According to GGA-PBE, Hg3SSeTe [#44] has a ρ of 9.265 g/cm3, an average nearest-neighbor distance of 2.813 Å, a cell parameter a of 4.075 Å, a unit-cell edge length b of 5.942 Å, a c lattice constant of 12.44 Å and a ⟨d⟩ from the Hg site to its 6 NNs of 2.931 Å.
At the r²SCAN level, Y<sub>3</sub>CH<sub>5</sub> [P-62m] shows a ρ of 4.057 g/cm3, an average nearest-neighbor distance of 2.234 Å, a cell parameter a of 6.305 Å, a c lattice constant of 3.374 Å and a mean first-shell distance at the H site of 2.343 Å.
At the GGA-PBE level, Y4PSe3 [Pm-3m] shows a ρ of 5.472 g/cm3, an average nearest-neighbor distance of 2.870 Å, a cell parameter a of 5.741 Å and a ⟨d⟩ from the Se site to its 6 NNs of 2.870 Å.
At the GGA-PBEsol level, iridium cobalt germanide (IrCoGe) [P6<sub>3</sub>/mmc] shows a ρ of 14.21 g/cm3, an average nearest-neighbor distance of 2.448 Å, a cell parameter a of 4.035 Å, a c lattice constant of 5.367 Å and a ⟨d⟩ from the Co site to its 3 NNs of 2.330 Å.
At the rev-vdW-DF2 level, GeSe [P6<sub>3</sub>mc] shows a ρ of 4.409 g/cm3, an average nearest-neighbor distance of 2.613 Å, a cell parameter a of 4.754 Å, a c lattice constant of 5.836 Å and a shortest interatomic distance involving Ge of 2.613 Å. When GeSe (orthorhombic, Pnma) is measured, the density is 5.56 g/cm³.
According to r²SCAN, lead strontium zirconium oxide (PbSrZr<sub>2</sub>O<sub>6</sub>) [Cmmm] has a ρ of 6.755 g/cm3, an average nearest-neighbor distance of 2.205 Å, a cell parameter a of 8.157 Å, a unit-cell edge length b of 8.232 Å, a c lattice constant of 4.198 Å and a ⟨d⟩ from the Pb site to its 12 NNs of 2.944 Å.
At the GGA-PBEsol level, silver gold yttrium oxide (AgAuY<sub>2</sub>O<sub>4</sub>) [P-6m2] shows a ρ of 7.022 g/cm3, an average nearest-neighbor distance of 2.079 Å, a cell parameter a of 3.512 Å, a c lattice constant of 12.10 Å and a ⟨d⟩ from the Y site to its 6 NNs of 2.264 Å.
According to GGA-PBEsol, vacancy-ordered double perovskite Cs<sub>2</sub>WCl<sub>6</sub> has a ρ of 4.246 g/cm3, an average nearest-neighbor distance of 2.635 Å, a cell parameter a of 10.12 Å and a ⟨d⟩ from the W site to its 6 NNs of 2.365 Å. Experiment gives Cs2WCl6 (Fm-3m) a = 10.326 Å (synchrotron powder X-ray diffraction).
According to r²SCAN, wurtzite HgSe [P6<sub>3</sub>mc] has a ρ of 7.807 g/cm3, an average nearest-neighbor distance of 2.681 Å, a cell parameter a of 4.378 Å, a c lattice constant of 7.164 Å and a ⟨d⟩ from the Hg site to its 4 NNs of 2.683 Å. Experiment gives HgSe (zincblende, F-43m) a density of 8.24 g/cm³.
According to PBE+D3(BJ), ordered SnS<sub>1.4</sub>Se<sub>0.6</sub> [P3m1] (ordered, space group P3m1, 20% unlike pairs) has a ρ of 5.009 g/cm3, an average nearest-neighbor distance of 2.615 Å, a cell parameter a of 3.715 Å and a c lattice constant of 29.25 Å.
At the GGA-PBE level, zinc bismuth titanium oxide (ZnBi<sub>2</sub>TiO<sub>6</sub>) [Amm2] shows a ρ of 6.697 g/cm3, an average nearest-neighbor distance of 1.937 Å, a cell parameter a of 7.241 Å, a unit-cell edge length b of 6.141 Å, a c lattice constant of 6.995 Å and a shortest interatomic distance involving Bi of 2.158 Å.
According to rev-vdW-DF2, Pb2ZnO3 [P4mm] has a ρ of 8.139 g/cm3, an average nearest-neighbor distance of 2.187 Å, a cell parameter a of 4.007 Å and a ⟨d⟩ from the Pb site to its 4 NNs of 2.347 Å.
According to GGA-PBE, NaCl-type GaN has a ρ of 7.127 g/cm3, an average nearest-neighbor distance of 2.137 Å, a cell parameter a of 4.273 Å and a ⟨d⟩ from the Ga site to its 6 NNs of 2.137 Å. Measurements on GaN (wurtzite, P63mc) find a density of 6.1 g/cm³ (300 K).
According to GGA-PBEsol, double perovskite Ba<sub>2</sub>CaIrO<sub>6</sub> has a ρ of 6.944 g/cm3, an average nearest-neighbor distance of 2.159 Å, a cell parameter a of 8.324 Å and a ⟨d⟩ from the Ca site to its 6 NNs of 2.240 Å. When it is measured, a = 8.364 Å (298 K, diffraction).
At the GGA-PBEsol level, CuS [P63mc] shows a ρ of 4.679 g/cm3, an average nearest-neighbor distance of 2.220 Å, a cell parameter a of 3.553 Å, a c lattice constant of 6.207 Å and a ⟨d⟩ from the Cu site to its 4 NNs of 2.230 Å. Experimentally, CuS (covellite, P63/mmc) has a density of 4.682 g/cm³ (X-ray).
At the GGA-PBEsol level, the Co-Pd compound CoPd [Pmm2] (↑↓↑↓ spin stacking of (010) planes) shows a ρ of 10.79 g/cm3 and an average nearest-neighbor distance of 2.531 Å.
According to GGA-PBE, Sn<sub>5</sub>SbAs<sub>6</sub> [Cm] has a ρ of 6.136 g/cm3, an average nearest-neighbor distance of 2.704 Å, a cell parameter a of 7.290 Å, a unit-cell edge length b of 12.06 Å, a c lattice constant of 7.912 Å and a lattice angle β of the conventional cell of 115.0 °.
According to GGA-PBE, fluorite-type NbH<sub>2</sub> has a ρ of 6.667 g/cm3, an average nearest-neighbor distance of 1.973 Å, a cell parameter a of 4.556 Å and a ⟨d⟩ from the Nb site to its 8 NNs of 1.973 Å. As measured, NbH2 (Fm-3m) has a = 4.563 Å (diffraction).
According to GGA-PBE, gallium aluminum nitride (GaAl<sub>2</sub>N<sub>3</sub>) [Cm] (ordered, space group Cm, 39% unlike pairs) has a ρ of 4.164 g/cm3, an average nearest-neighbor distance of 1.912 Å, a cell parameter a of 11.57 Å, a unit-cell edge length b of 3.159 Å, a c lattice constant of 7.479 Å and a lattice angle β of the conventional cell of 104.8 °.
According to GGA-PBEsol, the Ta-Nb-Cu-Al compound TaNb<sub>2</sub>CuAl<sub>7</sub> [Cm] has a ρ of 5.986 g/cm3, an average nearest-neighbor distance of 2.670 Å, a cell parameter a of 9.510 Å, a unit-cell edge length b of 3.778 Å, a c lattice constant of 9.843 Å and a lattice angle β of the conventional cell of 103.8 °.
According to GGA-PBE, K2NaNb3S9 [P3m1] has a ρ of 3.086 g/cm3, an average nearest-neighbor distance of 2.490 Å, a cell parameter a of 6.907 Å, a c lattice constant of 8.707 Å and a mean first-shell distance at the S site of 2.279 Å.
According to GGA-PBE, aluminum tantalum oxide (AlTaO<sub>4</sub>) [Cmmm] has a ρ of 7.084 g/cm3, an average nearest-neighbor distance of 1.961 Å, a cell parameter a of 6.440 Å, a unit-cell edge length b of 6.589 Å, a c lattice constant of 3.004 Å and a ⟨d⟩ from the Al site to its 6 NNs of 1.953 Å. Measurements on AlTaO4 (alumotantite, Pbcn) find a density of 7.47 g/cm³.
According to GGA-PBE, the Ag-Au-Sn compound Ag<sub>2</sub>AuSn [Fm-3m] has a ρ of 11.20 g/cm3, an average nearest-neighbor distance of 2.947 Å, a cell parameter a of 6.806 Å and a ⟨d⟩ from the Au site to its 8 NNs of 2.947 Å.
According to GGA-PBEsol, BaSrHfZrO<sub>6</sub> [F-43m] has a ρ of 6.888 g/cm3 and an average nearest-neighbor distance of 2.238 Å.
At the GGA-PBEsol level, silver selenide (Ag<sub>2</sub>Se) [I4/mmm] shows a ρ of 7.845 g/cm3, an average nearest-neighbor distance of 2.726 Å, a cell parameter a of 4.479 Å, a c lattice constant of 6.220 Å and a ⟨d⟩ from the Se site to its 8 NNs of 2.726 Å. Measurements on Ag2Se (orthorhombic, P212121) find a density of 8.2 g/cm³.
According to GGA-PBE, In<sub>2</sub>AlGaSbAs<sub>3</sub> [R3m] has a ρ of 4.936 g/cm3, an average nearest-neighbor distance of 2.564 Å, a cell parameter a of 4.312 Å, a c lattice constant of 42.17 Å and a ⟨d⟩ from the Sb site to its 4 NNs of 2.712 Å.
At the r²SCAN level, the Ag-Cu-Al compound Ag<sub>2</sub>CuAl [P2/m] shows a ρ of 8.372 g/cm3 and an average nearest-neighbor distance of 2.625 Å.
At the LDA level, Ti3NbC4 [P-43m] (-1% uniaxial strain along [110]) shows a ρ of 4.631 g/cm3, an average nearest-neighbor distance of 2.020 Å, a shortest bond length from Ti to its first coordination sphere of 2.017 Å, a longest Ti bond length in the first coordination shell of 2.021 Å and a mean transverse normal strain of 0.366 %.
According to GGA-PBEsol, Sn<sub>2</sub>PbSeTe<sub>2</sub> [P3m1] has a ρ of 7.146 g/cm3, an average nearest-neighbor distance of 3.077 Å, a cell parameter a of 4.403 Å, a c lattice constant of 10.78 Å and a ⟨d⟩ from the Pb site to its 6 NNs of 3.137 Å.
According to r²SCAN, yttrium indium nitride (Y<sub>3</sub>InN<sub>4</sub>) [C2/m] (ordered, space group C2/m, 46% unlike pairs) has a ρ of 6.383 g/cm3, an average nearest-neighbor distance of 2.397 Å, a cell parameter a of 11.89 Å, a unit-cell edge length b of 6.831 Å, a c lattice constant of 5.945 Å and a lattice angle β of the conventional cell of 109.5 °.
At the GGA-PBEsol level, iridium manganese nitride (IrMn<sub>3</sub>N) [Pm-3m] (remark: doubtful) shows a ρ of 12.01 g/cm3, an average nearest-neighbor distance of 2.012 Å, a cell parameter a of 3.715 Å and a ⟨d⟩ from the Mn site to its 2 NNs of 1.858 Å. In experiments on it, a = 3.913 Å (cubic antiperovskite).
At the GGA-PBE level, hafnium tungsten titanium oxide (HfWTiO<sub>6</sub>) [Imm2] shows a ρ of 9.123 g/cm3, an average nearest-neighbor distance of 2.120 Å, a cell parameter a of 3.516 Å, a unit-cell edge length b of 4.965 Å, a c lattice constant of 10.56 Å and a ⟨d⟩ from the W site to its 8 NNs of 2.128 Å.